DFT results

Formula & Space group & System & Theory & Remark & Calculated direct gap Eg,dir [eV] & experiment \\
\hline
Na2ThN2 & P-3 & at 6 GPa & HSE06+D4 & doubtful: a label or description may not fit the structure that was computed & 3.136 & - \\
ordered Hf0.75Zr0.25O2 & P-4m2 & - & GW (G0W0@PBE) & - & 6.078 & - \\
GaAl2P3 & I-4m2 & - & HSE06@PBE & - & 2.594 & - \\
diindium pentatelluride (In2Te5) & I4/m & - & DFT (PBE) & - & 0.862 & - \\
SnSi2O6 & C2 & - & DFT (r2SCAN) & - & 4.290 & - \\
ordered GeS0.375Se0.5Te0.125 & Pm & [001]–[010] shear strain: +3% & PBE0@PBE & - & 1.648 & - \\
γ-InSe & R3m & +2% uniaxial strain along [11-20] & PBE+D3(BJ) & - & 0.163 & unstrained InSe (rhombohedral, R3m): smallest direct gap 1.35 eV \\
Cd4Hg2SSe5 & P3m1 & +0.5% uniaxial deformation along [0001] & mBJ & - & 0.970 & - \\
B4 magnesium selenide & - & [0001]–[11-20] shear strain: +1.8% & DFT (LDA) & - & 2.295 & unstrained MgSe (zinc blende, F-43m): band gap 4.05 eV (300 K) \\
CuPt-ordered In0.5Ga0.5As & R3m & +3% equibiaxial strain in (0001) & DFT (PBEsol) & doubtful: the gap is so narrow that the bands may be crossed or inverted & 0.158 & unstrained In0.5Ga0.5As (alloy, F-43m): band gap 0.75 eV \\
wurtzite cadmium(II) selenide & P63mc & +2% uniaxial deformation along [0001] & PBEsol0 & - & 1.848 & unstrained CdSe (α, P63mc): band gap 1.74 eV (298 K) \\
ScGe2SbTe5 & P3m1 & - & DFT (PBEsol) & - & 0.401 & - \\
ordered AgCl0.5I0.5 & P3m1 & - & GW (G0W0@PBE) & - & 2.013 & - \\
pyrochlore yttrium digermanate & Fd-3m & +2.4% strain along [111], no Poisson relaxation & HSE06@PBE & - & 4.854 & - \\
Cs2CdSeSO6 & R3m & - & HSE06@PBE & - & 4.908 & - \\
Ge2Bi3SbTe8 & - & nanosheet, biaxial strain ε∥ = -1.5% & HSE06@PBE & - & 1.412 & - \\
WMoS2Se2 & P-6m2 & - & GFN1-xTB (tight binding) & - & 1.420 & WMoS2Se2 (alloy, P63/mmc): optical gap 1.74 eV (nanostructure, UV-Vis absorbance) \\
ordered CdSe0.5Te0.5 & P3m1 & -3% equibiaxial strain in (0001) & hybrid DFT (HSE06) & - & 0.933 & - \\
ordered W0.5Mo0.5O3 & - & nanosheet, biaxial strain ε∥ = +2.4% & LDA+U & - & 1.257 & - \\
NaYSeTe & R3m & - & HSE06@PBE & - & 3.132 & - \\
KBiO2 & R-3m & at 5 GPa & PBE+D3 & - & 1.662 & - \\
chalcopyrite silver thioaluminate & - & - & DFT (PBE) & - & 1.926 & band gap 3.13 eV (chalcopyrite) \\
rutile titanium(IV) oxide & P42/mnm & +1.5% equibiaxial strain in (001) & GFN1-xTB (tight binding) & - & 1.528 & unstrained TiO2 (rutile, P42/mnm): smallest direct gap 3.2 eV \\
calcium titanium trioxide (CaTiO3) & P4mm & - & DFT (PBE) & - & 2.877 & CaTiO3 (orthorhombic perovskite, Pnma): smallest direct gap 3.5 eV (Gamma-Gamma, approximate) \\